Computed values

crystal & space group & functional & incompressibility [GPa] & experiment \\
\hline
SmPdZn & P-62m & r2SCAN & 92 & - \\
Ce1 Li1 O3 Rb1 & Cmcm & r2SCAN & 59 & - \\
C3 Mo2 Zr2 & C2/m & r2SCAN & 217 & - \\
O8 Te3 Zn2 & C2/c & r2SCAN & 47 & - \\
Gd4 Te7 & Pban & r2SCAN & 55 & - \\
Li2 O5 Si1 Ti1 & Pnma & r2SCAN & 112 & - \\
Al2 Hf1 Zn1 & P4/mmm & r2SCAN & 116 & - \\
Li3VS4 & P-43m & r2SCAN & 13 & - \\
Ca1 Mg3 O12 Ti4 & Im$\bar{3}$ & r²SCAN+U & 208 & - \\
Fe5 O16 P4 & P$\bar{1}$ & r²SCAN+U & 74 & - \\
Pt2 Sc3 & P4/mbm & r²SCAN+rVV10 & 123 & - \\
V2SiO5 & I41/amd & r2SCAN & 201 & - \\
Ti2Pd2Au & Cmcm & PBEsol & 173 & - \\
CaMg4Zn & Pmma & PBEsol & 37 & - \\
Se4 Sn1 Zr1 & Imm2 & r²SCAN+rVV10 & 29 & - \\
Ag3 Pd6 Sn1 & C2/m & r2SCAN & 149 & - \\
Ag1 Er1 Mg1 & P$\bar{6}$2m & r2SCAN & 65 & - \\
Fe1 Ga1 V4 & C2/m & r2SCAN & 162 & - \\
Na5Pd2Tl5 & C2/m & r2SCAN & 28 & - \\
Dy9B5S21 & R3 & r2SCAN & 74 & - \\
Be1 Cd1 N4 Si2 & I$\bar{4}$ & r2SCAN & 203 & - \\
Ba3 O12 Sr1 W2 Zn2 & R3m & r2SCAN & 145 & - \\
Nb5 S4 & I4/m & r2SCAN & 143 & - \\
Pd1 V1 & P4/mmm & r2SCAN & 146 & - \\
Cu1 O6 Y3 & P$\bar{1}$ & r²SCAN+U & 151 & - \\
beta-GaS & - & r²SCAN+rVV10 & 35 & bulk modulus = 37 GPa \\
C1 Pt1 Ti3 & Cmcm & r2SCAN & 188 & - \\
Ba1 O4 Sm2 & Pnma & r2SCAN & 113 & - \\
Ga1 Ni1 V2 & F$\bar{4}$3m & r2SCAN & 146 & - \\
Co5 Si3 & P6$_3$/mcm & r2SCAN & 197 & - \\
Fe10 Sc1 Si2 & C2/m & r2SCAN & 146 & - \\
Fe1 Mg3 O4 & C2/m & r²SCAN+U & 168 & Mg0.75Fe0.25O (alloy, Fm-3m): bulk modulus = 160 GPa (300 K, spin-crossover EOS refit) \\